Sr2ZnSn2OS6 (P-421m) (on the r2SCAN structure) was studied in HISS, where its calculated band gap equals 3.67 eV. When Sr2ZnSn2OS6 (P-421m) is measured, the band gap is 3.52 eV. α-SnSe (on the r2SCAN+rVV10 structure) was studied in mTASK, where its calculated band gap equals 1.42 eV. Measurements on it find a band gap of 0.9 eV (orthorhombic).